{"compound": "ZrSiO4", "space_group": "I41/amd", "method": "PBE", "calculated band gap [eV]": 4.68, "measured": "band gap 6.5 eV (body-centred tetragonal, approximate)"}
{"compound": "Na6S2O8FCl", "space_group": "Fm-3m", "system": "neutral Na self-interstitial, 36-atom simulation cell, with respect to the elemental phases", "method": "PBE+D3", "remark": "doubtful: it includes the strain energy of another functional's geometry", "formation energy [eV]": 2.55}
{"compound": "ZnAl", "space_group": "R-3m", "system": "(11-20) surface plane, film 8.6 angstroms in thickness", "method": "PBE", "surface energy [J/m2]": 0.78}
{"compound": "GeSb2SeTe3", "space_group": "R3m", "method": "rev-vdW-DF2", "lattice constant a [Å]": 4.227, "lattice constant c [Å]": 40.38, "density [g/cm³]": 6.201, "mean distance to the nearest neighbour [Å]": 2.936, "mean spacing of the layers [Å]": 13.46}
{"compound": "CdMnTe2", "space_group": "P-3m1", "system": "(11-20) surface plane, film 4.1 angstroms in thickness", "method": "revPBE", "calculated band gap [eV]": 0.66, "measured": "bulk CdMnTe2 (alloy, F-43m): band gap 2.1 eV (293 K, optical absorption edge)"}
{"compound": "RuCo2NiSi8", "space_group": "P4/mmm", "system": "Zn atom occupying a Co lattice site, 1 of 4 replaced", "method": "revPBE", "density of states within about 0.4 eV of the Fermi level [states/eV per atom]": 0.308}
{"compound": "In2AlP2As", "space_group": "P3m1", "method": "PBE", "volume [Å³/atom]": 25.4}
{"compound": "tetragonal FeTe", "space_group": "P4/nmm", "system": "freestanding sheet, 2L", "method": "rev-vdW-DF2", "work function [eV]": 4.54, "measured": "FeTe (P4/nmm): work function 4.43 eV (film, 10 layers, (001) face, UPS)"}
{"compound": "Al2B4PN5", "space_group": "C222", "method": "r2SCAN+rVV10", "remark": "doubtful: it includes the strain energy of another functional's geometry", "energy of mixing from AlB2N3 and AlB2P3 in the I-4m2 structure [meV/atom]": 166.0}
{"compound": "TiSe", "space_group": "Pnma", "system": "(1 0 0) surface plane, film 6.4 angstroms in thickness", "method": "PBEsol", "density of states within about 0.2 eV of the Fermi level [states/eV per atom]": 0.908}
{"compound": "VSSe", "space_group": "P3m1", "system": "freestanding sheet, layer count 1", "method": "LDA", "remark": "doubtful", "work function [eV]": 5.06}
{"compound": "antifluorite Na2O", "system": "(1 1 1) surface plane, film 19.2 angstroms in thickness", "method": "HSE06@PBE", "calculated smallest direct gap [eV]": 3.060}
{"compound": "Mo2AsP", "space_group": "Pmn21", "system": "(100) surface, 9.8 Å film", "method": "PBEsol", "surface energy [J/m2]": 2.03}
{"compound": "Al2Cu", "space_group": "Immm", "system": "(0 0 1) surface plane, film 8.3 angstroms in thickness", "method": "r2SCAN+D3(BJ)", "work function [eV]": 4.17}
{"compound": "Sc6VTe2", "space_group": "P-62m", "method": "r2SCAN+rVV10", "calculated band gap [eV]": 0.00}
{"compound": "SnSi6C7", "space_group": "R3m", "method": "PET-OMat-S (machine-learned potential)", "elastic constant C44 [GPa]": 134.3}